Calculated properties

Task: estimate the GGA-PBEsol result for Mn6In2CN (P4/mmm) (under biaxial strain of -1% in the (001) plane).
Answer: mean atomic volume 11.2 Å^3/atom

Q: What does GGA-PBE give for Mn2TlP3 (P-6m2) (at 9 GPa)?
A: The N(E) within ~0.2 eV of E_F is 0.666 states/eV per atom, the near-E_F spin polarization is 50.85 % and the maximum local spin moment is 0.989 μB.

Q: What does GGA-PBE give for ZrW2 (Fd-3m)?
A: The wavenumber of the lowest-lying optical phonon at the Brillouin zone centre (negative if imaginary) is 133.3 cm⁻¹.

Q: What does GGA-PBE give for ordered Si1.5Ge0.5C (Cm) (-2.4% biaxial (001) strain at constant perpendicular cell length)?
A: The N(E) within ~0.4 eV of E_F is 0.143 states/eV per atom.

Task: estimate the GGA-PBE result for 2H-CuAlO2 (P63/mmc).
Answer: crystallographic density D_x 4.964 g cm⁻³, mean distance to the closest neighbouring atom 1.891 angstrom, lattice parameter a 2.882 angstrom, unit-cell edge length c 11.39 angstrom and average of the 6 shortest interatomic distances from the Al site 1.926 angstrom
As measured, CuAlO2 (P63/mmc) has a = 2.858, c = 11.293 Å (diffraction). As measured, CuAlO2 (rhombohedral, R-3m) has a density of 5.104 g/cm³ (X-ray).

Task: estimate the rVV10 result for a sheet of ZrSeTe.
Answer: work function φ 4.93 eV

Task: estimate the GGA-PBEsol result for face-centered cubic Rh.
Answer: second-order elastic constant C44 212.8 GPa, Poisson's ratio (Hill) 0.253, polycrystalline longitudinal sound velocity 6.468 km/s, polycrystalline shear wave velocity 3.719 km/s and Debye temperature from elastic constants 516.3 K
As measured, it has a C44 of 184 GPa (fcc, 300 K), a Poisson's ratio of 0.26 (polycrystal, 295 K), a longitudinal speed of sound of 6.194 km/s (298 K), a transverse speed of sound of 3.64 km/s and a Debye temperature of 478 K (calorimetric, low-temperature limit).

Task: estimate the PET-OMat-S (machine-learned potential) result for MoMnP2 (P-3m1).
Answer: bulk elastic modulus 165 GPa

Task: estimate the GGA-PBEsol result for RbNdTe2 (R-3m).
Answer: formation energy per atom -1.33 eV/atom

Task: estimate the GGA-PBE result for Cr2HF (P-4m2) (pressure: 6 GPa) (remark: not the ground state).
Answer: lattice parameter a 2.669 angstrom, unit-cell edge length c 5.326 angstrom, crystallographic density D_x 5.428 g cm⁻³ and mean distance to the closest neighbouring atom 1.784 angstrom

Task: estimate the GGA-PBEsol result for ordered Mg0.5Zn0.5S0.5Se0.5 (P3m1) (under uniaxial strain of +0.8% in the [0001] direction).
Answer: wavenumber of the lowest-lying optical phonon at the Brillouin zone centre (negative if imaginary) 39.57 cm⁻¹, ε_∞ (isotropic average) 5.490 and static refractive index n(0) averaged over directions 2.343

Q: What does EAM (force field) give for FeAu2Ni (P4/mmm) (remark: not the ground state)?
A: The mean atomic volume is 14.1 Å^3/atom.